{"compound": "NaTbTe2", "space_group": "R-3m", "method": "rMS-RPBEl", "remark": "doubtful: the cells may be in different spin or electronic states, so their differences needn't come from the stated change", "formation energy [eV per atom]": -1.3}
{"compound": "Hf4Pt4TlInSb2", "space_group": "I-4", "method": "r²SCAN", "formation energy [eV per atom]": -1.0}
{"compound": "GdKS2", "space_group": "R-3m", "method": "HSE", "remark": "doubtful: it includes the strain energy of another functional's geometry", "formation energy [eV per atom]": -2.0}
{"compound": "Zn2GaBiO6", "space_group": "R3", "method": "PBEsol+D3(BJ)", "formation energy [eV per atom]": -1.4}
{"compound": "Mg3Nb2O8", "space_group": "C2/m", "method": "HSE", "formation energy [eV per atom]": -2.9}
{"compound": "Cd2SnS3", "space_group": "Immm", "method": "HSE", "remark": "doubtful: it includes the strain energy of another functional's geometry", "formation energy [eV per atom]": -0.5}
{"compound": "Zn2Pb3S3Se2", "space_group": "R-3m", "method": "WC", "formation energy [eV per atom]": -0.5}
{"compound": "ScSi2", "space_group": "C2/m", "method": "HSE", "remark": "doubtful: it includes the strain energy of another functional's geometry", "formation energy [eV per atom]": -0.3}
{"compound": "BaIn4As2", "space_group": "C2/m", "method": "GGA-PBEsol", "formation energy [eV per atom]": -0.3}
{"compound": "TiNbCo4", "space_group": "P4_122", "method": "optPBE-vdW", "remark": "doubtful: it includes the strain energy of another functional's geometry", "formation energy [eV per atom]": -0.2}
{"compound": "WCo7", "space_group": "Fm-3m", "method": "LDA", "formation energy [eV per atom]": 0.0}
{"compound": "Zr5Zn2C3", "space_group": "R-3m", "method": "HSE", "formation energy [eV per atom]": -0.7}
{"compound": "MgHg4Zn3Se8", "space_group": "P3m1", "method": "GGA-PBEsol", "formation energy [eV per atom]": -0.5}
{"compound": "Al2B5N4P3", "space_group": "Imm2", "method": "PET-OMAD-S (machine-learned potential)", "formation energy [eV per atom]": -0.4}
{"compound": "BaSrScNbO6", "space_group": "R3", "method": "HSE", "formation energy [eV per atom]": -3.3}
{"compound": "TaReTe4", "space_group": "Pmmn", "method": "optB88-vdW", "remark": "doubtful: it includes the strain energy of another functional's geometry", "formation energy [eV per atom]": -0.1}
{"compound": "MoTe2", "space_group": "P63mc", "method": "RPA@r2SCAN", "formation energy [eV per atom]": -0.2, "measured": "MoTe2 (P21/m): formation enthalpy = -84 kJ/mol (powder, 298.15 K, quoted from O'Hare and Hope)"}
{"compound": "Mg2PSb3", "space_group": "Cmc2_1", "method": "r²SCAN", "formation energy [eV per atom]": -0.1}
{"compound": "Cd2WMoN4", "space_group": "P-6m2", "method": "RPA@PBEsol", "remark": "doubtful: it includes the strain energy of another functional's geometry", "formation energy [eV per atom]": -0.1}
{"compound": "InV4NiSe8", "space_group": "F-43m", "method": "r²SCAN", "remark": "doubtful", "formation energy [eV per atom]": -0.9}
{"compound": "La3RhPd2Ga3", "space_group": "P-62m", "method": "OFR2", "remark": "doubtful: it includes the strain energy of another functional's geometry", "formation energy [eV per atom]": -0.9}
{"compound": "LaF3", "space_group": "P6_3/mmc", "method": "HSE", "formation energy [eV per atom]": -4.4, "measured": "LaF3 (P-3c1): formation enthalpy = -1699 kJ/mol"}
{"compound": "τ-MnAl", "space_group": "P4/mmm", "method": "RPA@PBEsol", "remark": "doubtful: it includes the strain energy of another functional's geometry", "formation energy [eV per atom]": -0.3, "measured": "MnAl (phase not stated): formation enthalpy = -0.225 eV/atom"}
{"compound": "NbMo4PtAl2", "space_group": "Pm", "method": "r2SCAN+SOC", "formation energy [eV per atom]": -0.3}